## Ta2ZrC3 (I4/mmm)
DFT (PBE) results
calculated band gap Eg: 0.00 eV

## Ru5Rh3 (Im-3m)
DFT (PBEsol) results
calculated band gap Eg: 0.00 eV

## TiO2 (P3121), -0.5% uniaxial strain along [11-20]
PBE+U results
calculated band gap Eg: 3.91 eV
expt.: unstrained TiO2 (anatase, I41/amd): band gap 3.3 eV

## CsCl-type CsBr (Pm-3m), at p = 1 GPa
HSE06@PBE results
calculated band gap Eg: 5.74 eV
expt.: CsBr (Pm-3m) at ambient pressure: band gap 7.3 eV

## InGaAl4Sb6 (P3m1), under biaxial strain of -0.8% in the (0001) plane
RPBE results
calculated band gap Eg: 0.27 eV

## Rb2SnGeBr6 (P4/mmm)
r2SCAN+rVV10 results
calculated band gap Eg: 0.00 eV

## BaSrHfZrO6 (Pmmm), +1% uniaxial strain along [001]
DFT (r2SCAN) results
calculated band gap Eg: 3.93 eV

## Sr2MgWO6 (Fm-3m)
DFT (PBE) results
calculated band gap Eg: 2.93 eV
expt.: Sr2MgWO6 (I4/m): optical gap 3.6 eV (at room temperature, from the onset of optical absorption)

## hexagonal diamond Si
HSE06@PBE results
calculated band gap Eg: 0.97 eV
expt.: band gap 1.2 eV (4-layer polytype, optical transmission)

## Hf3NbO8 (Cmmm)
WC results
calculated band gap Eg: 0.00 eV

## stannite Cu2ZnSiS4 (I-42m)
PBEsol0 results
calculated band gap Eg: 3.35 eV
expt.: Cu2ZnSiS4 (orthorhombic, wurtzite-derived, Pmn21): band gap 2.94 eV

## ZrTiSi2 (Pmn21), under biaxial strain of +2% in the (010) plane
DFT (r2SCAN) results
calculated band gap Eg: 0.00 eV

## Hg6SeS2Te3 (P31m)
hybrid DFT (HSE06) results
calculated band gap Eg: 0.00 eV

## AlB3P4 (P-43m)
B3PW91 results
calculated band gap Eg: 2.26 eV

## PbSnO3 (P4mm)
DFT (r2SCAN) results
calculated band gap Eg: 1.97 eV
expt.: PbSnO3 (Fd-3m): band gap 2.8 eV (powder, UV-vis diffuse reflectance)

## GeSiO4 (I-4)
PBE0 results
calculated band gap Eg: 7.45 eV

## InAlSb2 (R3m), ε_[0001] = -1%, uniaxial
DFT (PBEsol) results
calculated band gap Eg: 0.21 eV

## high-temperature clinoenstatite (MgSiO3), under biaxial strain of +0.75% in the (001) plane
HSE06@PBE results
calculated band gap Eg: 6.29 eV
expt.: unstrained MgSiO3 (enstatite, Pbca): band gap 8.8 eV (300 K, normal-incidence specular reflectance)

## fluorite-type CoSi2 (Fm-3m), +1% uniaxial strain along [111], other dimensions held
DFT (PBE) results
calculated band gap Eg: 0.00 eV

## Ga3ScO6 (Cm), fixed Ga3AlO6 cell
DFT (PBEsol) results
calculated band gap Eg: 3.30 eV

## SiGe7 (Pmm2), under biaxial strain of +1% in the (001) plane
GFN1-xTB (tight binding) results
calculated band gap Eg: 0.00 eV

## VWS2Se2, isolated sheet
revPBE results
calculated band gap Eg: 0.00 eV

## CdZnBi4 (F222)
hybrid DFT (HSE06) results
calculated band gap Eg: 0.00 eV

## cubic Ni4N
DFT (PBE) results
calculated band gap Eg: 0.00 eV

## Zr3MoN4 (Cmmm), at p = 6 GPa
DFT (r2SCAN) results
calculated band gap Eg: 0.00 eV

## Li2P3 (C2/m)
HSE06@PBE results
calculated band gap Eg: 1.46 eV

## PdAs (Cmc21), fixed NiAs cell
DFT (PBEsol) results
calculated band gap Eg: 0.00 eV

## Ba2YZn4O8 (Cmmm)
rev-vdW-DF2 results
calculated band gap Eg: 0.00 eV

## Ga3PAs2 (Cc)
HSE06@PBE results
calculated band gap Eg: 1.78 eV

## CsRbHfF6 (P3m1)
PBE0 results
calculated band gap Eg: 10.31 eV

## Ba4HfZr3O12 (Im-3m), +2% biaxial strain in the (001) plane
DFT (LDA) results
calculated band gap Eg: 3.02 eV

## KYPdO3 (Imm2)
DFT (r2SCAN) results
calculated band gap Eg: 1.20 eV